With SOGGA11, we obtain for Sn replacing P (next to 4 Al) in GaAl<sub>5</sub>N<sub>3</sub>P<sub>3</sub> in P3m1 (1-in-12 replacement) (remark: doubtful) a net spin moment of the cell of 0.256 μB and a largest spin moment on one atom of 0.054 μB.

Calculations on a neutral vacancy on the Ru sublattice (site 1 of 3) in La<sub>2</sub>Ru<sub>3</sub>CoGa<sub>4</sub> in P-4m2 (30 atoms per supercell, pure elements as reference) with DFT (PBEsol) yield a formation energy of 0.14 eV.

With r2SCAN+SOC, we obtain for the (110) surface of CdSn3Se4 in P4/mmm (14.7 Å film) a density of states within about 0.2 eV of the Fermi level of 0.048 states/eV per atom.

With DFT (LDA), we obtain for Ag2Al2S3Te in C2 a formation energy of -0.67 eV per atom.

With hybrid DFT (HSE06), we obtain for SnSi5N8 in F-43m a density of 4.911 g/cm³, a mean distance to the nearest neighbour of 1.847 Å, a lattice constant a of 7.948 Å, a mean distance from Si to its 4 nearest neighbours of 1.862 Å and a mean distance from Sn to its 4 nearest neighbours of 1.956 Å.

With rev-vdW-DF2, we obtain for ordered TiTa<sub>2.5</sub>Nb<sub>0.5</sub> in I4/mmm a density of states within about 0.4 eV of the Fermi level of 1.516 states/eV per atom.

Calculations on MgSiO3 in Cm with DFT (PBEsol) yield a volume of 9.9 Å³ per atom. Measurements on MgSiO3 (Pbca) find a volume of 10.39 Å³/atom (diffraction).

Calculations on Ag replacing Hg in ordered Mg<sub>0.25</sub>Hg<sub>0.25</sub>Zn<sub>0.5</sub>Se in Cm (1-in-4 replacement) with DFT (r2SCAN) yield a lattice constant a of 15.47 Å, a lattice constant b of 4.088 Å, a lattice constant c of 7.119 Å, a mean distance from the doped site to its 4 nearest neighbours of 2.590 Å and a change in volume per atom of -0.843 %.

With OFR2, we obtain for neutral Ti on the Ge site in Ti<sub>3</sub>Ge in Pm-3n (Ge-rich limit, 32-atom supercell) (remark: doubtful: it includes the strain energy of another functional's geometry) a formation energy of 2.35 eV.

With PET-OMAD-S (machine-learned potential), we obtain for Li replacing Pb (site 2 of 3) in Pb<sub>3</sub>SnS<sub>4</sub> in P2<sub>1</sub>/m (1-in-12 replacement) a substitution energy of -0.98 eV.

With TM, we obtain for a (1 0 1) slab of In<sub>2</sub>AlTe<sub>4</sub> in I-42m (17.0 Å slab) a work function of 4.75 eV.

Calculations on Mg<sub>2</sub>Cr<sub>2</sub>O<sub>7</sub> in C2/m with PBEsol+DMFT yield a largest lasting moment of a d shell in the paramagnet of 0.786 μB, a largest instantaneous moment of a d shell of 1.817 μB and a mass enhancement of the quasiparticles of 2.142.

Calculations on Pt replacing Si in tantalum disilicide in P3<sub>2</sub>12 (1-in-18 replacement) with WC (remark: doubtful: it includes the strain energy of another functional's geometry) yield a substitution energy of 0.72 eV.

With hybrid DFT (HSE06), we obtain for Sc replacing Cu (site 1 of 2) in kesterite copper zinc tin selenide (1-in-10 replacement) (remark: doubtful: it includes the strain energy of another functional's geometry) a substitution energy of -0.88 eV.

With hybrid DFT (HSE06), we obtain for a neutral Zn-on-Ag antisite (site 1 of 5) in Ag12Zn3Ga in P4/mmm (32-atom cell, from the pure elements) (remark: doubtful: it includes the strain energy of another functional's geometry) a formation energy of -0.04 eV.

Calculations on Pd replacing Si in beta-moly disilicide (1-in-18 replacement) with SCAN+rVV10 (remark: doubtful: it includes the strain energy of another functional's geometry) yield a substitution energy of 0.90 eV.

With hybrid DFT (HSE06), we obtain for a (1 0 0) slab of ScAlGe in C2/m (12.3 Å slab) a density of states within about 0.2 eV of the Fermi level of 0.433 states/eV per atom.

With MACE-MPA-0+D3(BJ) (machine-learned potential), we obtain for a sheet of UO2Br in Cmcm (2 layers) a cleavage energy of 0.20 J/m².

Calculations on Ca2MgSbBi in Cmc21 with DFT (PBEsol) yield a formation energy of -0.84 eV per atom.

Calculations on neutral Ir on the Pd site in Y<sub>5</sub>Ir<sub>4</sub>Pd in P4/mmm (supercell of 40 atoms) with DFT (r2SCAN) yield a mean outward shift of the defect site's first shell of neighbours of -0.024 Å and a largest shift of a host atom of 0.044 Å.

Calculations on a (0 0 1) slab of perovskite scandium chromite (10.0 Å slab) with DFT (r2SCAN) (remark: not the ground state) yield a surface energy of 1.91 J/m².

Calculations on Be on a lattice site in lonsdaleite germanium (6.25% Be doping) with DFT (PBEsol) yield a calculated gap between filled and empty levels of 0.000 eV.

Calculations on Mn substituting for Co in CoPtNi2Al4 in P4mm (1 in 4) with DFT (PBEsol) yield a substitution energy of 0.65 eV.

Calculations on P substituting for O (site 3 of 4) in MgZn3O4 in Pmc21 (1 in 16) with hybrid DFT (HSE06) (remark: doubtful) yield a calculated widest gap near the Fermi level of 0.883 eV, a net spin moment of the cell of 0.500 μB and a largest spin moment on one atom of 0.150 μB. When Mg0.25Zn0.75O (alloy, wurtzite, P63mc) is measured, the band gap is 3.8 eV (film, 300 K, optical absorption).

Calculations on Cd substituting for Al in Ta3Al2C in P4132 (1 in 8) with DFT (r2SCAN) yield a substitution energy of 1.11 eV.

Calculations on Fe<sub>3</sub>Co<sub>2</sub>Pt<sub>4</sub> in C2/m with EAM (force field) yield a shear modulus (Hill average) of 49.81 GPa, a Young's modulus (Hill average) of 138.4 GPa, a Poisson's ratio (Hill average) of 0.389, a longitudinal speed of sound in a polycrystal of 4.191 km/s, a transverse speed of sound in a polycrystal of 1.785 km/s and an elastic Debye temperature of 258.3 K.

With DFT (r2SCAN), we obtain for a (0 0 1) slab of Ti<sub>2</sub>W<sub>2</sub>C<sub>3</sub> in C2/m (15.4 Å slab) a calculated band gap of 0.00 eV.

Calculations on TiTaMoRh in F-43m with TASK yield a density of states within about 0.4 eV of the Fermi level of 0.454 states/eV per atom.

Calculations on Re replacing Nb in scheelite lanthanum orthoniobate (1-in-8 replacement) with hybrid DFT (HSE06) (remark: doubtful: it includes the strain energy of another functional's geometry) yield a substitution energy of 5.64 eV.

With hybrid DFT (HSE06), we obtain for Au substituting for Fe in Cs4FeO3 in P-1 (1 in 4) a calculated widest gap near the Fermi level of 1.750 eV, a calculated gap between filled and empty levels of 1.750 eV, a net spin moment of the cell of 11 μB and a largest spin moment on one atom of 3.412 μB.

With hybrid DFT (HSE06), we obtain for CaGdLi2Pb2 in C2/m a density of states within about 0.4 eV of the Fermi level of 0.343 states/eV per atom, a spin polarisation near the Fermi level of -6.89 % and a largest spin moment on one atom of 7.163 μB.

Calculations on a neutral Te interstitial in La<sub>2</sub>AsTe in P4/mmm (32 atoms per supercell, pure elements as reference) with hybrid DFT (HSE06) (remark: doubtful: it includes the strain energy of another functional's geometry) yield a formation energy of 1.00 eV.